Computed values

Compound & Symmetry & Theory & Remark & Result & measured \\
\hline
Cr2ZnC & P63/mmc & DFT (r2SCAN) & - & maximum magnetic moment on an individual atom 1.45 Bohr magnetons; volume magnetization μ$_{0M}$ 0.00 T; Fermi-level spin polarization magnitude 0.00 %; E(lowest non-FM order) − E(FM) -96 meV per magnetic atom & - \\
barium manganese sulfide (BaMn$_3$S$_4$) & I$\bar{4}$2d & DFT (r2SCAN) & - & maximum magnetic moment on an individual atom 4.09 Bohr magnetons; volume magnetization μ$_{0M}$ 0.30 T; E(lowest non-FM order) − E(FM) -336.9 meV per magnetic atom & - \\
Mn-Zn compound MnZn$_3$ & P6$_3$/mmc & DFT (r2SCAN) & - & maximum magnetic moment on an individual atom 3.75 Bohr magnetons; volume magnetization μ$_{0M}$ 0.76 T; Fermi-level spin polarization magnitude 33 %; E(lowest non-FM order) − E(FM) 24 meV per magnetic atom & MnZn3 (α): ordered moment = 2.5 μB (for Mn, neutron diffraction) \\
CuSeO4 & Pnma & r²SCAN+rVV10 & - & maximum magnetic moment on an individual atom 0.69 Bohr magnetons; volume magnetization μ$_{0M}$ 0.00 T; E(lowest non-FM order) − E(FM) -9.7 meV per magnetic atom & ordered moment = 0.9 μB (for Cu, 7.2 K) \\
cobalt bromide (CoBr$_2$) & Pnnm & r²SCAN+rVV10 & - & maximum magnetic moment on an individual atom 2.53 Bohr magnetons; volume magnetization μ$_{0M}$ 0.00 T; E(lowest non-FM order) − E(FM) -59 meV per magnetic atom & CoBr2 (P-3m1): ordered moment = 2.8 μB (for Co, neutron diffraction) \\
HfCoPd2 & P4/mmm & DFT (PBEsol) & - & maximum magnetic moment on an individual atom 0.85 Bohr magnetons; volume magnetization μ$_{0M}$ 0.15 T; Fermi-level spin polarization magnitude 87 %; E(lowest non-FM order) − E(FM) 26 meV per magnetic atom & - \\
copper nickel oxide (CuNiO$_2$) & C2/m & hybrid DFT (HSE06) & - & maximum magnetic moment on an individual atom 1.68 Bohr magnetons; volume magnetization μ$_{0M}$ 0.00 T; E(lowest non-FM order) − E(FM) -81 meV per magnetic atom & - \\
Mn-Rh-Ir compound MnRhIr & P4/mmm & DFT (r2SCAN) & - & maximum magnetic moment on an individual atom 3.61 Bohr magnetons; volume magnetization μ$_{0M}$ 0.00 T; Fermi-level spin polarization magnitude 0.00 %; E(lowest non-FM order) − E(FM) -244 meV per magnetic atom & - \\
manganese platinum boride (Mn$_3$PtB) & Pm$\bar{3}$m & DFT (r2SCAN) & - & maximum magnetic moment on an individual atom 3.16 Bohr magnetons; volume magnetization μ$_{0M}$ 0.00 T; Fermi-level spin polarization magnitude 0.00 %; E(lowest non-FM order) − E(FM) -83 meV per magnetic atom & - \\
Ag$_2$InSbO$_6$ & P1 & r²SCAN+rVV10 & - & maximum magnetic moment on an individual atom 0.40 Bohr magnetons; volume magnetization μ$_{0M}$ 0.00 T; E(lowest non-FM order) − E(FM) -34 meV per magnetic atom & - \\
iron aluminum oxide (FeAlO$_3$) & C2/m & r²SCAN+U & - & maximum magnetic moment on an individual atom 3.73 Bohr magnetons; volume magnetization μ$_{0M}$ 0.00 T; E(lowest non-FM order) − E(FM) -162.1 meV per magnetic atom & FeAlO3 (orthorhombic, Pna21): saturation moment per atom = 0.08 μB (powder, approximate, spontaneous magnetization per Fe) \\
magnesium scandium titanium sulfide (MgScTiS$_4$) & Imma & DFT (r2SCAN) & the magnetic order is undecided & maximum magnetic moment on an individual atom 0.79 Bohr magnetons; volume magnetization μ$_{0M}$ 0.08 T; Fermi-level spin polarization magnitude 100 %; E(lowest non-FM order) − E(FM) 0.0 meV per magnetic atom & - \\
B20-type MnGe & - & DFT (r2SCAN) & - & maximum magnetic moment on an individual atom 3.19 Bohr magnetons; volume magnetization μ$_{0M}$ 0.00 T; Fermi-level spin polarization magnitude 0.00 %; E(lowest non-FM order) − E(FM) -18.9 meV per magnetic atom & ordered moment = 1.83 μB (B20 cubic, for Mn, 10 K, neutron powder diffraction), saturation moment per atom = 0.95 μB (B20, in a saturating field, 5 K, approximate; field-induced technical saturation above about 13 T, helimagnet, magnetization curves) \\
calcium nickel oxide (Ca$_4$NiO$_5$) & Pmc2$_1$ & hybrid DFT (HSE06) & the magnetic order is undecided & maximum magnetic moment on an individual atom 1.71 Bohr magnetons; volume magnetization μ$_{0M}$ 0.00 T; E(lowest non-FM order) − E(FM) -13 meV per magnetic atom & - \\
chromium rhenium oxide (Cr$_3$ReO$_8$) & P$\bar{3}$m1 & DFT (r2SCAN) & the magnetic order is undecided & maximum magnetic moment on an individual atom 2.16 Bohr magnetons; volume magnetization μ$_{0M}$ 0.00 T; E(lowest non-FM order) − E(FM) -33 meV per magnetic atom & - \\
molybdenum technetium nickel silicide (MoTc$_2$Ni$_3$Si$_3$) & Pnma & DFT (r2SCAN) & the magnetic order is undecided & maximum magnetic moment on an individual atom 0.28 Bohr magnetons; volume magnetization μ$_{0M}$ 0.07 T; Fermi-level spin polarization magnitude 5 %; E(lowest non-FM order) − E(FM) 0.0 meV per magnetic atom & - \\